compound, symmetry, case, experimental value, method, computed E_gap [eV]
HfWSe₂Te₂, P-6m2, uniaxial strain ε = -2% along [11-20], -, PBE+D3(BJ), 0.00
TiZrPb₂O₆, P4/mmm, -, -, DFT-LDA, 1.61
rutile-type MgF₂, -, initial structure: rutile, optical gap 11.8 eV (single crystal), PBE0, 9.86
GeSnS2Se2, -, sheet, -, HSEsol, 1.11
NbOI2, C2, -1% uniaxial strain along [001], "NbOI2 (C2): optical gap 1.74 eV (nanostructure, 100 nm, optical absorption)", optB86b-vdW, 0.78
AlCo₂W, Fm-3m, ↑↓↑↓ spin stacking of (110) planes, -, GGA-PBE, 0.00
Tl₂O, -, ultrathin sheet, -, PBEsol+SOC, 0.82
Al3B5N8, Pmm2, -, -, r²SCAN, 3.94
Cr₂PBr₂I, Pmm2, non-spin-polarized, -, rev-vdW-DF2, 0.00
WSnO₅, I4mm, under 20 GPa, -, vdW-DF-cx, 0.00
TiSiO₄, F-43m, -, -, GGA-PBEsol, 4.01
Al2Te3, R3, -, Al2Te3 (phase not stated): band gap 2.5 eV, HSE03, 1.18
delta-GaSe, P6₃mc, -, "GaSe (P63mc): band gap 2.3 eV (film, 3 layers, 77 K, scanning tunnelling spectroscopy)", HSE06@PBE, 1.69
cubic CsSnCl3, Pm-3m, -, "optical gap 2.83 eV (at room temperature, by diffuse reflectance, on a powder)", HSE, 1.36
SnHfS₄, P3m1, "biaxially strained by +2% in the (0001) plane, cell otherwise fixed", -, GW (G0W0@LDA), 1.99
ordered SnS₀.₅Se₀.₅, -, ultrathin sheet, -, GGA-PBE, 1.01